* trigonal selenium [#152], biaxially strained by -1.5% in the (10-10) plane: rVV10 calculated E<sub>g</sub>^dir 0.759 eV [measured: unstrained Se (P3221): smallest direct gap 1.95 eV (at an unstated temperature)]
* tetragonal AlAsInSb [#115]: M08-HX calculated E<sub>g</sub>^dir 2.925 eV
* tetragonal barium metaplumbate, biaxially strained by -1% in the (100) plane: PBE0 calculated E<sub>g</sub>^dir 1.056 eV, elastic strain energy 2.266 meV per atom, mean in-plane stress (negative in compression) -2.395 GPa
* Cu2ZnSnSeSTe2 [Cm]: HSE06 (remark: doubtful) calculated E<sub>g</sub>^dir 0.487 eV
* delafossite CuGaO2 [R-3m]: r2SCAN calculated E<sub>g</sub>^dir 2.138 eV [measured: CuGaO2 (Pna21): band gap 1.47 eV (powder, diffuse reflectance absorption edge)]
* tetragonal Al<sub>2</sub>As<sub>2</sub>InP [#119], at a pressure of 3 GPa: MGGAC calculated E<sub>g</sub>^dir 2.304 eV
* orthorhombic S<sub>2</sub>Sc<sub>2</sub>Te [#71]: mBJ calculated E<sub>g</sub>^dir 1.723 eV
* tetragonal AtH<sub>2</sub>Na<sub>3</sub> [#139], biaxially strained by +1% in the (001) plane: HSE06 calculated E<sub>g</sub>^dir 4.427 eV
* half-Heusler FeSbTa [#216], biaxially strained by +2.4% in the (111) plane: LDA calculated E<sub>g</sub>^dir 1.525 eV
* LiScAlBiO6 [R3]: DD-r2SCANH calculated E<sub>g</sub>^dir 3.531 eV
* tetragonal AlAuIn<sub>4</sub>Te<sub>8</sub> [#111]: HISS calculated E<sub>g</sub>^dir 1.291 eV
* Cs4TlCl5 [I4], +2.4% uniaxial strain along [100]: MS-B86bl calculated E<sub>g</sub>^dir 4.717 eV
* monoclinic Au<sub>2</sub>S<sub>3</sub>Si [#9]: HSEsol+SOC calculated E<sub>g</sub>^dir 2.795 eV, reciprocal of the direction-averaged inverse hole effective mass 0.615 m_0
* trigonal HfS<sub>6</sub>TiZr [#156], +1.5% strain along the [11-20] axis, no transverse cell relaxation: HSE06+D3(BJ) calculated E<sub>g</sub>^dir 1.019 eV, elastic strain energy 2.194 meV per atom, uniaxial stress (+ tensile, − compressive) 2.296 GPa
* orthorhombic BiO<sub>10</sub>TaV<sub>2</sub> [#38], using the TaNbV<sub>2</sub>O<sub>10</sub> cell parameters: PBEsol calculated E<sub>g</sub>^dir 1.147 eV
* rhombohedral AsGa<sub>3</sub>InSb<sub>3</sub> [#160], biaxially strained by -3% in the (0001) plane: MVS (remark: doubtful: the gap is so narrow that the bands may be crossed or inverted) calculated E<sub>g</sub>^dir 0.092 eV
* RbK2LaCl6 [R3]: M05 calculated E<sub>g</sub>^dir 7.271 eV
* tetragonal yttrium oxytelluride (Y<sub>2</sub>O<sub>2</sub>Te) [#139], at a pressure of 2.5 GPa: LDA calculated E<sub>g</sub>^dir 2.272 eV
* cubic magnesium silicide (Mg<sub>2</sub>Si) [#225], +2% strain along the [111] axis, no transverse cell relaxation: HSE06 calculated E<sub>g</sub>^dir 2.339 eV, elastic strain energy 3.127 meV per atom, uniaxial stress (+ tensile, − compressive) 2.322 GPa [measured: unstrained Mg2Si (fluorite, Fm-3m): smallest direct gap 2.1 eV (Γ15 to Γ1 transition, from optical spectra)]
* rhombohedral CoH<sub>6</sub>Y [#166]: rVV10 calculated E<sub>g</sub>^dir 1.861 eV
* K2Li2SnTe4 [Fmm2], +3.6% biaxial strain in the (001) plane, other dimensions held: PBEsol calculated E<sub>g</sub>^dir 1.208 eV
* tetragonal AgCd<sub>2</sub>GaSe<sub>4</sub> [#121]: PBE0 calculated E<sub>g</sub>^dir 2.034 eV [measured: AgCd2GaSe4 (Pmn21): band gap 1.7 eV (293 K, optical absorption edge)]
* α-quartz germanium dioxide, shear strain of +6.75% between the [1-100] and [11-20] directions: QSGW calculated E<sub>g</sub>^dir 7.818 eV [measured: unstrained GeO2 (hexagonal, quartz type, P3121): band gap 6.6 eV]
* hexagonal BeSTe<sub>2</sub>Zn<sub>2</sub> [#186]: HSE06 calculated E<sub>g</sub>^dir 1.474 eV